[PBEsol+SOC] CoNi3 (space group P4/mmm): magnetization M = 0.88 μ_B/atom [measured: CoNi3 (Fm-3m): saturation moment per atom 0.9 μB (extrapolated to 0 K and infinite field, magnetic induction)]
[DFT-PBEsol] Sn2Cd2PAs3 (space group C2), Tl atom occupying a Cd lattice site (Tl_Cd), site fraction 1/8: computed energy separation between the highest filled and lowest empty states = 0.000 eV
[DFT-HSE06] Cd3STe2 (space group P3m1): computed max. energy gap near EF = 1.001 eV, computed energy separation between the highest filled and lowest empty states = 1.001 eV
[DFT-PBEsol] In2NiPd (110) surface (space group Fm-3m), 6.8 Å thick film: density of states within about 0.2 eV of the Fermi energy = 0.597 states/eV per atom
[DFT-PBEsol] SnAuU (space group P63/mmc): density of states within about 0.2 eV of the Fermi energy = 1.364 states/eV per atom, spin polarization P close to the Fermi level = 39.81 %, highest spin moment of any atom = 2.248 μB [measured: SnAuU (alloy, P63/mmc): ordered moment 1.1 μB (for U, neutron powder diffraction)]
[MS0] InCaN (space group P4/nmm): density of states within about 0.2 eV of the Fermi energy = 0.118 states/eV per atom
[DFT-r2SCAN] Al4CdAs4Se (11-20) surface (space group R3m), 6.1 Å thick film: specific surface energy = 0.77 J m-2
[DFT-r2SCAN] CmPd3, slab cut parallel to the (111) plane, ~7 Å thick, outermost Cm replaced by Zr: density of states within about 0.2 eV of the Fermi energy = 0.470 states/eV per atom, spin polarization P close to the Fermi level = 1.53 %, highest spin moment of any atom = 6.507 μB
[DFT-PBEsol] FeYF6 (space group Fm-3m) (remark: doubtful): electron effective mass m* = 4.14 m0
[HSE03] Cs2VF4 (space group I4/mmm), (100) surface, 4.2 Å film (remark: not the ground state): computed bandgap energy = 1.68 eV
[BEEF-vdW] Co2RhIrZr4 (space group Amm2): volume per atom = 17.6 A^3/atom
[MACE-MPA-0 (machine-learned potential)] Al5NiPt2Ru2 (space group P4/mmm): GH = 81.69 GPa, Hill Young's modulus EH = 215.5 GPa, elastic constant C11 = 270.8 GPa, elastic constant C12 = 156.5 GPa, elastic constant C13 = 158.4 GPa, elastic constant C33 = 298.0 GPa
[HISS] Ag2PdSc3 (101) surface (space group P4/mmm), 9.5 Å thick film (remark: doubtful: it includes the strain energy of another functional's geometry): specific surface energy = 1.43 J m-2
[r²SCAN+rVV10] C14 Ni3Nb2Si: density of states within about 0.4 eV of the Fermi energy = 1.216 states/eV per atom
[PET-MAD-S 1.6 (machine-learned potential)] AgAuZr2 (space group I4/mmm): elastic constant C44 = 69.73 GPa, Voigt-Reuss-Hill Poisson ratio ν_VRH = 0.366, longitudinal sound speed in the polycrystalline material = 3.776 km/s, vt (polycrystal) = 1.737 km/s, Debye temperature ΘD from the average sound velocity = 216.1 K
[BEEF-vdW] Ga3InTeSe3 (space group P1): computed energy separation between the highest filled and lowest empty states = 0.175 eV